Simulation summary

When Ba₂Pt₂Zn (R3̄m) is calculated with HSE06, the computed electronic band gap is 0.00 eV.
We ran CAM-B3LYP on Cd3Hg3Se2Te4 (Cm) and found that its computed electronic band gap is 2.98 eV.
We ran r2SCAN+SOC on Ga4B2As3Sb3 (P3m1) and found that its computed electronic band gap is 0.00 eV.
When BaZnOSe (Cmcm) (in the BaZnOS lattice) is calculated with HSE06, the computed electronic band gap is 2.95 eV.
We ran r²SCAN on KAuC₂ (P4₂/mmc) (+2.4% (001) biaxial strain, out-of-plane dimension fixed) and found that its computed electronic band gap is 2.45 eV.
We ran HSE06 on BaZrSi₂O₇ (C2) and found that its computed electronic band gap is 6.09 eV.
Measurements on unstrained WS2 (3R, R3m) find an optical gap of 2.07 eV. We ran DD-RSH-CAM on rhombohedral tungsten disulfide (-1.6% [11̄00] uniaxial strain) and found that its computed electronic band gap is 1.76 eV.
When Na₂LaO₆I (R3̄) is calculated with r2SCAN+rVV10, the computed electronic band gap is 3.44 eV.
When NiPdAu₂Sn₈ (I4/mmm) is calculated with HSEsol, the computed electronic band gap is 0.00 eV.
When SrLaRu2Sn2 (P4mm) is calculated with PBEsol, the computed electronic band gap is 0.00 eV.
We ran PBEsol on HfW4Se10 (P-3m1) and found that its computed electronic band gap is 0.00 eV.
Experiment gives Ga0.25Al0.75N (alloy, wurtzite, P63mc) a band gap of 5.25 eV (film, 300 K, deep-UV photoluminescence). When ordered Ga₀.₂₅Al₀.₇₅N (P3m1) is calculated with HSE06, the computed electronic band gap is 4.72 eV.
When PtZn₃ (P4/mmm) is calculated with HSE06, the computed electronic band gap is 0.00 eV.
When ScMo5 (C2/m) (+0.75% biaxial strain in the (001) plane) is calculated with WC, the computed electronic band gap is 0.00 eV.
We ran HSE06 on ordered In₀.₂₅Al₀.₇₅As (P3m1) and found that its computed electronic band gap is 1.83 eV.
As measured, MgSe (zincblende, F-43m) has a band gap of 4.0 eV. When B1 magnesium selenide is calculated with PBE0-1/3, the computed electronic band gap is 3.92 eV.
When LaZnGa2Al4 (P4/mmm) is calculated with WC, the computed electronic band gap is 0.00 eV.
We ran HSE12s+SOC on La₃FeBi (R3m) and found that its computed electronic band gap is 0.00 eV.
When Al₂BP₂As (I4̄m2) (-2.4% (001) biaxial strain, out-of-plane dimension fixed) is calculated with r²SCAN, the computed electronic band gap is 0.93 eV.
When Ta₂PtGa₃ (R3̄m) is calculated with HSE06, the computed electronic band gap is 0.00 eV.
We ran HISS on Zn₆TiO₈ (Fm3̄m) (+1.5% [111] uniaxial strain) and found that its computed electronic band gap is 4.29 eV.
We ran HISS on BeCd₂ZnS₄ (R3m) and found that its computed electronic band gap is 3.07 eV.
We ran HSE06 on Ga₃Al₂BAs₆ (P3m1) (+1.6% (0001) biaxial strain, out-of-plane dimension fixed) and found that its computed electronic band gap is 0.58 eV.
When Ba₄SiGeTe₈ (Pm) is calculated with HSE06, the computed electronic band gap is 1.41 eV.
When Ge5C3 (R3m) is calculated with HISS, the computed electronic band gap is 0.00 eV.
When LaCu₂BiO₂Se₂ (P4mm) is calculated with LC-ωPBE, the computed electronic band gap is 5.45 eV.
We ran DD-r2SCANH on La₂YAlO₆ (R3̄) and found that its computed electronic band gap is 6.99 eV.
When cubic perovskite strontium metasilicate (-0.8% [110] uniaxial strain) is calculated with HSE06, the computed electronic band gap is 4.69 eV.
We ran HISS+SOC on Sc₃Se₂S₂ (C2/m) ((001) plane strained biaxially by +3%) and found that its computed electronic band gap is 0.00 eV.
We ran r²SCAN on K2Pd2PtTe4 (C2/m) and found that its computed electronic band gap is 0.53 eV.
We ran HSE06 on Mo3Ge2Si4 (C222) and found that its computed electronic band gap is 0.43 eV.
We ran PBEsol on Sc₃CuZn₃Si₂ (P6̄2m) and found that its computed electronic band gap is 0.00 eV.